First-principles data

r2SCAN+SOC gives vanadium ditelluride (P-3m1, trigonal) ([1-100], [0001] shear strain component = +1.2%) (remark: doubtful: the cells may be in different spin or electronic states, so their differences needn't come from the stated change) a density of states within about 0.2 eV of the Fermi level of 0.705 states/eV per atom and a largest spin moment on one atom of 1.671 μB.
OFR2 gives Y4Bi3Sb (Cmmm) a density of states within about 0.2 eV of the Fermi level of 0.126 states/eV per atom.
HSE06+BSE gives rock-salt CaO (Fm-3m) (+1.5% uniaxial strain along [110]) a binding energy of the lowest direct exciton of 0.475 eV, an energy of the lowest bright exciton of 5.098 eV and a refractive index at 589 nm with excitons of 2.012. Experiment gives unstrained CaO (lime, cubic, Fm-3m) a refractive index of 1.84 (at 589 nm).
r2SCAN gives scandium(III) telluride (C2/c, monoclinic) a volume of 30.4 Å³ per atom. Experiment gives Sc2Te3 (Fddd) a volume of 29.41 Å³/atom (298 K, diffraction).
rigid-ion Morse (force field) gives ZrGeO4 (I41/a) (-1.5% biaxial strain in the (001) plane) an energy relative to the unstrained cell of 9.320 meV/atom and a mean in-plane stress, positive in tension of -9.692 GPa.
LDA gives CoC2N2S2 (C2/m, monoclinic) (at 1.5 GPa) (remark: doubtful) a volume of 13.1 Å³ per atom. Experimentally, CoC2N2S2 (C2/m) at ambient pressure has a volume of 16.72 Å³/atom (300 K, diffraction).
LDA gives CaCdAl8O14 (C2) a calculated band gap of 3.33 eV.
PBEsol predicts that HfTa2N (P4/nmm, tetragonal) has a volume of 14.8 Å³ per atom.
PBEsol gives zirconium carbide (P6/mmm, hexagonal) (with the lattice vectors of ZrO) a density of states within about 0.2 eV of the Fermi level of 0.631 states/eV per atom.
mBEEF gives FeNiSi2 (P4/mmm) an energy of formation of -0.32 eV per atom.
r2SCAN predicts that ZrAgGa (P-6m2, hexagonal) (with the lattice vectors of ZrAgAl) has a mean distance to the nearest neighbour of 2.750 Å and a mean distance from the Ga site to its 3 nearest neighbours of 2.601 Å.
SevenNet-0 (machine-learned potential) predicts that Zn2PbO4 (Cmmm) has a shear modulus (Hill average) of 41.22 GPa, a Young's modulus (Hill average) of 111.3 GPa, a Poisson's ratio (Hill average) of 0.350, a longitudinal speed of sound in a polycrystal of 4.962 km/s, a transverse speed of sound in a polycrystal of 2.386 km/s and an elastic Debye temperature of 338.2 K.
r2SCAN gives lead selenide (R3m, rhombohedral) (remark: without LO-TO splitting) a top optical phonon of 163 cm⁻¹.
PBEsol predicts that Hf2N2Se (Immm) (on the lattice of Hf2N2S) has a mean distance to the nearest neighbour of 2.217 Å and a mean distance from the Se site to its 4 nearest neighbours of 2.670 Å.
r2SCAN+SOC predicts that Ir3ZnGa2 (P4/mmm) (remark: doubtful: it includes the strain energy of another functional's geometry) has an energy of formation of -0.39 eV per atom.
PBEsol gives gold (uniaxially strained by -0.75% along [111]) a resistivity times mean free path, ρλ (in the basal plane) of 8.290 10⁻¹⁶ Ω m², a resistivity times mean free path, ρλ (along c) of 8.389 10⁻¹⁶ Ω m², an energy relative to the unstrained cell of 0.079 meV/atom and a uniaxial stress, positive in tension of -0.431 GPa.